[r2SCAN+rVV10] Na-Pt-Cu compound NaPtCu in No. 74: G-modulus = 52 GPa, tensile modulus = 134 GPa
[HSE06] strontium gallium arsenide Sr3Ga2As4 in No. 15: calculated lowest direct bandgap = 1.47 eV, calculated fundamental gap including spin–orbit effects = 1.32 eV
[r2SCAN+rVV10] CoZn15Sn16Sb16As16 in P1: G-modulus = 31 GPa, tensile modulus = 78 GPa
[r²SCAN] vanadium chromium carbide VCr2C in No. 63, (041) surface plane, nonmagnetic calculation: work function = 4.28 eV
[r²SCAN] barium hafnium oxide Ba3Hf2O7 in No. 139, neutral hafnium vacancy (V_Hf), at the Hf-rich extreme: formation energy = 16.06 eV
[r2SCAN+rVV10] Ag2CdSiTe3Se in Cm: formation energy = -0.23 eV atom⁻¹
[r²SCAN] Ba2GeO4 in Pna21: average volume per atom = 17.0 Å³/atom
[BEEF-vdW] Re-Rh-Pt compound Re2RhPt8 in No. 12: D_calc = 19.78 g/cm^3, energy relative to competing phases = 1 meV per atom, electronic density of states at the Fermi level N(E_F) = 0.89 per eV per atom
[HSEsol] magnesium aluminum tin arsenide Mg8AlSn7As16 in No. 82: calculated E_g = 0.00 eV
[r²SCAN] Sc-Fe-In compound Sc6Fe2In in No. 71: mean energy for a set of vacant lattice sites = 1.37 eV
[r2SCAN+rVV10] Hg4Se3S in P3221: net spin moment = 0.00 μB per atom
[r2SCAN+rVV10] wakefieldite (YVO4): bulk modulus K = 144 GPa; vs expt.: bulk modulus 138 GPa
[PBE0] barium strontium calcium oxide Ba8Sr23CaO32 in No. 123: formation energy = -2.70 eV atom⁻¹
[r²SCAN] Hf-Tc-Pd compound Hf3Tc2Pd in No. 123: bulk modulus K = 182 GPa
[evGW0 from r2SCAN] lithium magnesium nitride LiMgN in No. 62: lowest direct quasiparticle bandgap at the evGW₀ level = 4.33 eV; vs expt.: LiMgN (alloy, Fm-3m): band gap 3.2 eV (photoacoustic spectroscopy)
[r²SCAN] Mn9Co8ZnAl18 in C2/m: maximum local magnetic moment = 2.96 Bohr magnetons, magnetisation μ_0M = 0.61 T, absolute DOS spin polarization at E_F = 10 %, lowest energy among non-FM spin configurations, referenced to FM = 39 meV per magnetic atom
[PBEsol] La-Mg-Co compound La2MgCo2 in No. 65, (061) surface plane: surface energy = 0.85 J/m^2
[r2SCAN, without spin-orbit coupling, over all directions] zinc-blende BeSe in F-43m: CBM effective mass = 0.35 m0
[r²SCAN] Cu-Au-Al compound Cu5Au4Al in No. 2, (10-2) surface plane: work function = 4.94 eV
[r²SCAN] neodymium copper oxide Nd4Cu2O7 in No. 12, (001) surface plane: surface energy = 0.94 J/m^2
[r²SCAN] silver beryllium telluride Ag3BeTe4 in No. 121: G-modulus = 9 GPa, tensile modulus = 25 GPa
[r2SCAN+rVV10] Ge12Sb6NTe24 in No. 1, nonmagnetic calculation: D_calc = 6.10 g/cm^3, cohesive energy E_c = 3.00 eV atom⁻¹, electronic density of states at the Fermi level N(E_F) = 0.406 per eV per atom
[r²SCAN] La3AuN in Pnma: G-modulus = 27 GPa, tensile modulus = 73 GPa
[r2SCAN (on a learned potential's structures, which DFT didn't relax again where its forces were small, with any size correction from that potential's own relaxations)] Na8Si7O18 in No. 166: diffusion barrier of interstitial copper along the most favourable path = 1.611 eV